DFT results

1. yttrium indium carbide Y3InC (Pm-3m, No. 221): r2SCAN pressure shift rate of the highest-frequency vibrational mode 3.6 cm-1/GPa, Grüneisen parameter γ_i of the highest-wavenumber mode 0.90, minimum Grüneisen coefficient of vibrational modes with wavenumbers of at least 50 cm-1 0.0, bulk modulus 83 GPa
2. Al5C3N (P63mc): r2SCAN pressure shift rate of the highest-frequency vibrational mode 5.5 cm-1/GPa, Grüneisen parameter γ_i of the highest-wavenumber mode 1.09, minimum Grüneisen coefficient of vibrational modes with wavenumbers of at least 50 cm-1 -0.2, bulk modulus 176 GPa
3. gold chromium selenide AuCrSe4 (P2/m, No. 10): r2SCAN pressure shift rate of the highest-frequency vibrational mode 5.1 cm-1/GPa, Grüneisen parameter γ_i of the highest-wavenumber mode 0.78, minimum Grüneisen coefficient of vibrational modes with wavenumbers of at least 50 cm-1 -0.1, bulk modulus 41 GPa
4. AgFSSr (P4/nmm, No. 129): r2SCAN pressure shift rate of the highest-frequency vibrational mode 5.4 cm-1/GPa, Grüneisen parameter γ_i of the highest-wavenumber mode 1.09, minimum Grüneisen coefficient of vibrational modes with wavenumbers of at least 50 cm-1 1.09, bulk modulus 64 GPa
5. B2 YZn (Pm-3m): r2SCAN pressure shift rate of the highest-frequency vibrational mode 4.3 cm-1/GPa, Grüneisen parameter γ_i of the highest-wavenumber mode 1.90, minimum Grüneisen coefficient of vibrational modes with wavenumbers of at least 50 cm-1 1.9, bulk modulus 65 GPa; vs experiment: bulk modulus = 64.2 GPa (single crystal, from single-crystal elastic constants)
6. CSnZr2 MAX phase: r2SCAN pressure shift rate of the highest-frequency vibrational mode 4.7 cm-1/GPa, Grüneisen parameter γ_i of the highest-wavenumber mode 1.16, minimum Grüneisen coefficient of vibrational modes with wavenumbers of at least 50 cm-1 0.88, bulk modulus 136 GPa
7. aluminum germanide Al6Ge5 (R-3c, No. 167): r2SCAN pressure shift rate of the highest-frequency vibrational mode 6.8 cm-1/GPa, Grüneisen parameter γ_i of the highest-wavenumber mode 1.45, minimum Grüneisen coefficient of vibrational modes with wavenumbers of at least 50 cm-1 -1.2, bulk modulus 74 GPa
8. yttrium copper antimonide Y3Cu3Sb4 (I-43d, No. 220): r2SCAN pressure shift rate of the highest-frequency vibrational mode 4.8 cm-1/GPa, Grüneisen parameter γ_i of the highest-wavenumber mode 1.91, minimum Grüneisen coefficient of vibrational modes with wavenumbers of at least 50 cm-1 1.2, bulk modulus 82 GPa
9. magnesium zinc oxide Mg3ZnO4 (Cmmm, No. 65): r2SCAN pressure shift rate of the highest-frequency vibrational mode 4.0 cm-1/GPa, Grüneisen parameter γ_i of the highest-wavenumber mode 1.21, minimum Grüneisen coefficient of vibrational modes with wavenumbers of at least 50 cm-1 0.94, bulk modulus 173 GPa
10. SrPdIn2 (Cmcm): r2SCAN pressure shift rate of the highest-frequency vibrational mode 5.4 cm-1/GPa, Grüneisen parameter γ_i of the highest-wavenumber mode 1.70, minimum Grüneisen coefficient of vibrational modes with wavenumbers of at least 50 cm-1 0.6, bulk modulus 48 GPa
11. scandium magnesium carbide Sc3MgC (Pm-3m, No. 221): r2SCAN pressure shift rate of the highest-frequency vibrational mode 7.6 cm-1/GPa, Grüneisen parameter γ_i of the highest-wavenumber mode 1.77, minimum Grüneisen coefficient of vibrational modes with wavenumbers of at least 50 cm-1 0.43, bulk modulus 88 GPa
12. strontium niobium oxide SrNb4O6 (P4/mmm, No. 123): r2SCAN pressure shift rate of the highest-frequency vibrational mode 8.2 cm-1/GPa, Grüneisen parameter γ_i of the highest-wavenumber mode 2.35, minimum Grüneisen coefficient of vibrational modes with wavenumbers of at least 50 cm-1 -0.44, bulk modulus 205 GPa
13. Co2Al9 intermetallic (P2_1/c, No. 14): r2SCAN pressure shift rate of the highest-frequency vibrational mode 5.4 cm-1/GPa, Grüneisen parameter γ_i of the highest-wavenumber mode 1.37, minimum Grüneisen coefficient of vibrational modes with wavenumbers of at least 50 cm-1 0.93, bulk modulus 115 GPa
14. gallium fluoride GaF3 (R-3c, No. 167): r2SCAN pressure shift rate of the highest-frequency vibrational mode 0.1 cm-1/GPa, Grüneisen parameter γ_i of the highest-wavenumber mode 0.01, minimum Grüneisen coefficient of vibrational modes with wavenumbers of at least 50 cm-1 0.01, bulk modulus 38 GPa; vs experiment: bulk modulus = 28 GPa (powder, angle-dispersive X-ray diffraction up to 10 GPa)
15. BaGa2O4 (Cmc21): r2SCAN pressure shift rate of the highest-frequency vibrational mode 2.5 cm-1/GPa, Grüneisen parameter γ_i of the highest-wavenumber mode 0.24, minimum Grüneisen coefficient of vibrational modes with wavenumbers of at least 50 cm-1 -0.14, bulk modulus 77 GPa
16. trirutile LiNbO6W: r2SCAN pressure shift rate of the highest-frequency vibrational mode 3.6 cm-1/GPa, Grüneisen parameter γ_i of the highest-wavenumber mode 0.42, minimum Grüneisen coefficient of vibrational modes with wavenumbers of at least 50 cm-1 -3.3, bulk modulus 113 GPa